{"formula": "Nb3W2", "sg": "I4/mmm", "xc": "DFT-HSE06", "frequency of the lowest Γ-point optical mode (negative values denote imaginary frequencies) [cm⁻¹]": 76.89}
{"formula": "WCo", "sg": "Pmma", "case": "-0.75% biaxial strain in the (001) plane", "xc": "DFT-HSE06", "volume [Å³ per atom]": 13}
{"formula": "T′-CuLa₂O₄", "sg": "#139", "case": "+2% equibiaxial strain in (001)", "xc": "DFT-PBEsol", "300 K lattice-scattering resistivity in the basal plane [μΩ-cm]": 31.88, "total EPC strength λ": 0.248, "electron mean free path at 300 K [nm]": 7.946}
{"formula": "orthorhombic CuK₂As", "sg": "#63", "xc": "DFT-r2SCAN", "volume [Å³ per atom]": 28}
{"formula": "tetragonal WTi₄", "sg": "#87", "xc": "DFT-r2SCAN", "frequency of the lowest Γ-point optical mode (negative values denote imaginary frequencies) [cm⁻¹]": 75.19}
{"formula": "hexagonal GaMn₂C", "sg": "#194", "case": "in the unit cell of Mo₂GaC", "xc": "DFT-r2SCAN", "frequency of the lowest Γ-point optical mode (negative values denote imaginary frequencies) [cm⁻¹]": 65.17}
{"formula": "tetragonal Ni₃PtSi₂", "sg": "#99", "xc": "DFT-HSE06", "volume [Å³ per atom]": 12}
{"formula": "Hf2TaN2", "sg": "R3m", "xc": "DFT-r2SCAN", "E_f [eV atom⁻¹]": -1.2}
{"formula": "monoclinic Ga₄Se₃S", "sg": "#8", "measured": "Ga4Se3S (alloy, P-6m2): highest zone-centre phonon 324.9 cm⁻¹ (300 K, Raman scattering)", "xc": "PET-OMAD-S+D3(BJ) (machine-learned potential)", "remark": "without LO-TO splitting", "highest-frequency Γ mode without LO–TO splitting [cm⁻¹]": 326}
{"formula": "tetragonal RuIrCaGe₂", "sg": "#119", "xc": "r2SCAN+rVV10", "volume [Å³ per atom]": 18}
{"formula": "tetragonal CdMgSe₂", "sg": "#122", "xc": "DD-RSH-CAM", "calculated band gap [eV]": 3.1}
{"formula": "fluorite-type Sn₂Pt", "sg": "#225", "xc": "DFT-r2SCAN", "remark": "doubtful", "N(E) within ~0.4 eV of E_F [states/eV per atom]": 0.392}